DFT results

[PBEsol] LT-PtTiGe: volume per atom = 17.3 Å³/atom
[PBEsol] VHf3N4 (Pmmm): volume per atom = 10.8 Å³/atom
[PBEsol] Cu2Ti (Cmcm): volume per atom = 12.8 Å³/atom
[r2SCAN] LiGaSeS (I212121), -0.75% biaxial strain in the (001) plane: volume per atom = 21.4 Å³/atom
[PET-OMAD-S (machine-learned potential)] AlB2-type HfB2: volume per atom = 9.8 Å³/atom; vs measured: volume 9.90 Å³/atom (diffraction)
[vdW-DF3-opt1] InGa2AlAs4 (P-42m): volume per atom = 24.3 Å³/atom
[r2SCAN] MgCoGe (P4/nmm), -0.75% biaxial strain in the (001) plane: volume per atom = 15.0 Å³/atom
[HISS] CoRhPt4Al6 (I4/mmm): volume per atom = 13.6 Å³/atom
[PBEsol] BeSeO4 (I-4): volume per atom = 13.1 Å³/atom
[PET-OMAD-S (machine-learned potential)] Zn3STe2 (Cc): volume per atom = 24.7 Å³/atom
[PBEsol] Ti2CuPd5 (I4/mmm): volume per atom = 14.2 Å³/atom
[PBEsol+D3] Al2In2N3As (Cmm2), at 4.5 gigapascals: volume per atom = 14.7 Å³/atom
[HSE06] PbCuAg2Te4 (I-42m): volume per atom = 31.7 Å³/atom
[PET-OMat-S (machine-learned potential)] AlIn4As4Sb (R3m): volume per atom = 29.7 Å³/atom
[PET-OMAD-S+D3(BJ) (machine-learned potential)] GaIn3Sb4Se4 (Cm): volume per atom = 29.4 Å³/atom
[mBEEF] Sr5BaO6 (P-62m): volume per atom = 17.8 Å³/atom